{"formula": "CrVO4-type VInO4", "xc": "DFT (PBE)", "a [angstrom]": 5.791, "length of lattice vector b [angstrom]": 8.697, "unit-cell edge length c [angstrom]": 6.738, "measured": "a = 5.733, b = 8.501, c = 6.559 Å (powder XRD, on the paper's own axes)"}
{"formula": "orthorhombic CrAg2O4", "xc": "vdW-DF-cx", "E_form [eV atom⁻¹]": -1.10, "measured": "formation enthalpy -731.5 kJ/mol, or -1.083 eV/atom (298 K, Barin's thermochemical tables)"}
{"formula": "In2Li2SiS6", "sg": "Cc", "case": "single point on the r2SCAN geometry", "xc": "G0W0@HSE06", "calculated band-gap energy [eV]": 4.10, "measured": "band gap 3.61 eV (powder)"}
{"formula": "rocksalt HfC", "sg": "Fm-3m", "xc": "PET-MAD (a learned potential that was trained on r²SCAN), at its own relaxed structure and not DFT's", "E_form [eV atom⁻¹]": -1.07, "measured": "formation enthalpy -54.2 kcal/mol (298 K)"}